Computed values

When Hg₂SO₃F₄ [#4] is calculated with HSE06+D3, the atomic volume is 13.8 Å³ per atom. When bismuth tungsten oxide [#13] is calculated with DFT (r2SCAN), the atomic volume is 14.1 Å³ per atom. In experiments on Bi2WO6 (Pca21), the volume is 13.55 Å³/atom (diffraction). When NiSi₂B₂₉As₃₁ [#8] is calculated with DFT (r2SCAN), the atomic volume is 14.0 Å³ per atom. When Sr6MgTh6F30 [R-3] is calculated with r²SCAN+rVV10, the atomic volume is 15.0 Å³ per atom. We ran r²SCAN+rVV10 on Sc₃Ti₂NiSb₃ [#193] (treated as non-magnetic) and found that its atomic volume is 19.1 Å³ per atom. We ran DFT (r2SCAN) on Li₂CoN [#191] and found that its atomic volume is 10.8 Å³ per atom. When Ba2La6Ni8Sn15Sb [Pmm2] is calculated with DFT (r2SCAN), the atomic volume is 24.2 Å³ per atom. We ran hybrid DFT (HSE06) on strontium sulphate [#88] and found that its atomic volume is 12.9 Å³ per atom. Experimentally, SrSO4 (Pnma) has a volume of 12.83 Å³/atom (diffraction). When CdInPS [#160] is calculated with HSE06+D3, the atomic volume is 24.6 Å³ per atom. We ran DFT (r2SCAN) on Hf₄Cd₄InB₆ [#156] and found that its atomic volume is 14.5 Å³ per atom. When dimolybdenum phosphide [#62] is calculated with DFT (r2SCAN), the atomic volume is 14.7 Å³ per atom. We ran r²SCAN+rVV10 on FeTaW₆Se₁₆ [#38] and found that its atomic volume is 20.8 Å³ per atom. When ε-InSe [P-6m2] is calculated with r²SCAN+rVV10, the atomic volume is 29.4 Å³ per atom. We ran DFT (r2SCAN) on YCu₃S₃ [#62] and found that its atomic volume is 17.2 Å³ per atom. When MgNb₄O₁₀ [#1] is calculated with DFT (r2SCAN), the atomic volume is 11.8 Å³ per atom. We ran hybrid DFT (HSE06) on KCuPtS₃ [#63] and found that its atomic volume is 20.5 Å³ per atom. When MgFeO₂ [#141] is calculated with DFT (r2SCAN), the atomic volume is 9.6 Å³ per atom. When Sr2BiRhO5 [Pnma] is calculated with r²SCAN+rVV10, the atomic volume is 14.9 Å³ per atom. When RbPaF₆ [#67] is calculated with r²SCAN+rVV10, the atomic volume is 17.5 Å³ per atom. Experiment gives RbPaF6 (Cmme) a volume of 17.73 Å³/atom (diffraction). We ran DFT (r2SCAN) on Sc₂Si [#62] and found that its atomic volume is 20.4 Å³ per atom. When MgAl₆GeP₈ [#31] is calculated with DFT (r2SCAN), the atomic volume is 20.9 Å³ per atom. We ran DFT (r2SCAN) on CaCoGe [#129] (treated as non-magnetic) and found that its atomic volume is 18.7 Å³ per atom. When LiCuSiS₃ [#9] is calculated with r²SCAN+rVV10, the atomic volume is 18.0 Å³ per atom. We ran DFT (r2SCAN) on Ba₂PbTiO₆ [#8] and found that its atomic volume is 14.3 Å³ per atom.